| Crystal | Symmetry | Method | Heat of formation [eV per atom] | expt. |
|---|---|---|---|---|
| D0a NbNi3 | - | DFT-r2SCAN | -0.28 | formation enthalpy -130 kJ/mol, or -0.33 eV per atom (give or take 0.049, by calorimetry) |
| CaAlSiH | P3m1 | DFT-r2SCAN | -0.47 | - |
| ZrNi2 | Fd-3m | DFT-r2SCAN | -0.39 | - |
| BaY3Pb2 | P4/nmm | DFT-PBE | -0.46 | - |